Simulation summary

Ba2Zn3CdO6 [C2] by SevenNet-l3i5 (machine-learned potential) (remark: without LO-TO splitting) → highest optical phonon frequency at Γ 546 cm-1
Hf2GeS4Se2 [Cm] by SevenNet-0+D3(BJ) (machine-learned potential) (remark: without LO-TO splitting) → highest optical phonon frequency at Γ 311 cm-1
CoNi5 [P4/mmm], +1.6% uniaxial strain along [110], other dimensions held by PBEsol (remark: without LO-TO splitting) → highest optical phonon frequency at Γ 290 cm-1
SrPtO3 [P63mc] by r²SCAN (remark: without LO-TO splitting) → highest optical phonon frequency at Γ 647 cm-1
reidite (ZrSiO4) [I41/a], at 10 GPa by PBEsol (remark: without LO-TO splitting) → highest optical phonon frequency at Γ 912 cm-1 [measured: ZrSiO4 (I41/a) at ambient pressure: highest zone-centre phonon = 887 cm⁻¹ (298 K, Raman)]
SrPbV2O8 [P-3] by PET-OMat-S (machine-learned potential) (remark: without LO-TO splitting) → highest optical phonon frequency at Γ 940 cm-1
Ta2IrPtCu2Al2 [P-4m2] by PET-MAD-S 1.6 (machine-learned potential) (remark: without LO-TO splitting) → highest optical phonon frequency at Γ 313 cm-1
Al4SiC4 [P63mc], +2.25% uniaxial strain along [11-20] by r²SCAN (remark: without LO-TO splitting) → highest optical phonon frequency at Γ 917 cm-1
NiSiO3 [R-3], -2.25% uniaxial strain along [0001] by HSE06 (remark: without LO-TO splitting) → highest optical phonon frequency at Γ 817 cm-1
Ti6SeO5 [P-62m], -1% equibiaxial strain in (10-10) by CHGNet 0.3.0 (machine-learned potential) (remark: without LO-TO splitting) → highest optical phonon frequency at Γ 453 cm-1
TaNbTiSi6 [P2] by PET-MAD-S 1.6 (machine-learned potential) (remark: without LO-TO splitting) → highest optical phonon frequency at Γ 385 cm-1
AuIn2 [Fm-3m], +0.75% uniaxial strain along [110] by r²SCAN (remark: without LO-TO splitting) → highest optical phonon frequency at Γ 119 cm-1
Ti4NiPd [P4/mmm] by r²SCAN (remark: without LO-TO splitting) → highest optical phonon frequency at Γ 323 cm-1
Zr2In [P63/mmc] by HSE06 (remark: without LO-TO splitting) → highest optical phonon frequency at Γ 213 cm-1
FePtNi2 [P4/mmm] by SevenNet-0 (machine-learned potential) (remark: without LO-TO splitting) → highest optical phonon frequency at Γ 200 cm-1
Hf2TiCoV4Ge4 [Amm2] by PET-OMat-S (machine-learned potential) (remark: without LO-TO splitting) → highest optical phonon frequency at Γ 307 cm-1
Li2TlI3 [P-4m2], 4 GPa by r2SCAN+D4 (remark: without LO-TO splitting) → highest optical phonon frequency at Γ 430 cm-1
ScAuZnAl [F-43m] by HSE06 (remark: without LO-TO splitting) → highest optical phonon frequency at Γ 240 cm-1
Cs2MoF5 [P4/mmm], +1.5% biaxial (001) strain at constant perpendicular cell length by PBEsol (remark: not the ground state; without LO-TO splitting) → highest optical phonon frequency at Γ 498 cm-1
LiHgBiF6 [P3], -0.5% axial strain in the [0001] direction by r²SCAN (remark: without LO-TO splitting) → highest optical phonon frequency at Γ 415 cm-1
BaY2O4 [Fd-3m], +1.5% equibiaxial strain in (110) by r²SCAN (remark: without LO-TO splitting) → highest optical phonon frequency at Γ 555 cm-1
MgNi2Ga [P4/mmm] by PBEsol (remark: without LO-TO splitting) → highest optical phonon frequency at Γ 351 cm-1
GaAl2Sb3 [P3m1], 4 GPa by PBEsol (remark: without LO-TO splitting) → highest optical phonon frequency at Γ 347 cm-1
Y2HfTi3Ir4 [C222], +0.8% axial strain in the [100] direction by PBEsol (remark: without LO-TO splitting) → highest optical phonon frequency at Γ 322 cm-1